At the DFT-r2SCAN level, orthorhombic Th3PaC4 (Cmmm, orthorhombic) shows a K0 of 148 GPa. At the DFT-r2SCAN level, In3AsSe (R3m) shows a K0 of 50 GPa. At the DFT-r2SCAN level, zircon-type yttrium arsenate (I41/amd, tetragonal) shows a K0 of 140 GPa. Measurements on it find a bulk modulus of 142 GPa (zircon, powder, 300 K, high-pressure XRD). According to r2SCAN+rVV10, ZnIn2GeN4 (I-4) has a K0 of 164 GPa. According to r2SCAN+rVV10, monoclinic Po3Se4 (C2/c, monoclinic) has a K0 of 32 GPa. According to r2SCAN+U, triclinic Tm2Cu(SO4)2(TeO3)2 (P-1, triclinic) has a K0 of 61 GPa. At the DFT-r2SCAN level, rhombohedral Pt15Sn14S18 (R3, rhombohedral) shows a K0 of 100 GPa. At the DFT-r2SCAN level, hexagonal NaY2S3 (P63/mmc, hexagonal) shows a K0 of 60 GPa. At the r2SCAN+D4 level, Y5N3F4 (I4/mmm) shows a K0 of 150 GPa. According to DFT-r2SCAN, ScAl7N8 (Cm) has a K0 of 199 GPa. According to r2SCAN+rVV10, CsAg3Hg2SnAs4Te2Se10 (P1) has a K0 of 26 GPa. At the DFT-r2SCAN level, tetragonal Nb2Se (P4/nmm, tetragonal) shows a K0 of 65 GPa. At the DFT-r2SCAN level, cubic ThIr3B (Pm-3m, cubic) shows a K0 of 237 GPa. At the DFT-r2SCAN level, orthorhombic Mn2NSe (Cmcm, orthorhombic) shows a K0 of 33 GPa. At the DFT-r2SCAN level, rhombohedral CuPdAl2O4 (R-3m, rhombohedral) shows a K0 of 198 GPa. According to DFT-PBEsol, rhombohedral Hf4CN3 (R-3m, rhombohedral) has a K0 of 273 GPa. At the r2SCAN+rVV10 level, LaAsSe (Pnma) shows a K0 of 72 GPa. At the DFT-r2SCAN level, monoclinic CsPbSb (C2/m, monoclinic) shows a K0 of 15 GPa. At the DFT-r2SCAN level, Li3MgNiO2F3 (P4/nmm) shows a K0 of 115 GPa. According to r2SCAN+rVV10, tetragonal Tl4SnTe2Se (I4/mcm, tetragonal) has a K0 of 36 GPa. At the DFT-r2SCAN level, trigonal Tl2Zn3Te4 (P-3m1, trigonal) shows a K0 of 31 GPa. According to r2SCAN+D4, dehydroxylated pyrophyllite (Al2Si4O11) (P-1, triclinic) has a K0 of 56 GPa. At the r2SCAN+rVV10 level, monoclinic Ca4SbBr5 (C2/m, monoclinic) shows a K0 of 23 GPa. According to DFT-r2SCAN, orthorhombic Zr3N2 (Immm, orthorhombic) has a K0 of 193 GPa. At the DFT-r2SCAN level, trigonal Li6Os8Rh7 (P-3m1, trigonal) shows a K0 of 172 GPa. According to DFT-r2SCAN, monoclinic BaLuYTiO6 (Pc, monoclinic) has a K0 of 160 GPa. At the DFT-r2SCAN level, rock-salt thorium mononitride (Fm-3m, cubic) shows a K0 of 186 GPa. In experiments on it, the bulk modulus is 175 GPa (NaCl-type, synchrotron XRD). According to DFT-r2SCAN, cubic molybdenum monocarbide (Pm-3m, cubic) has a K0 of 272 GPa. At the DFT-r2SCAN level, Ti3B4C (R-3m) shows a K0 of 257 GPa. According to DFT-r2SCAN, Ba4Bi3SiO12 (R-3) has a K0 of 132 GPa. At the r2SCAN+rVV10 level, orthorhombic PdSeS (P212121, orthorhombic) shows a K0 of 49 GPa. According to r2SCAN+U, PbBiNiNbO6 (R3) has a K0 of 122 GPa.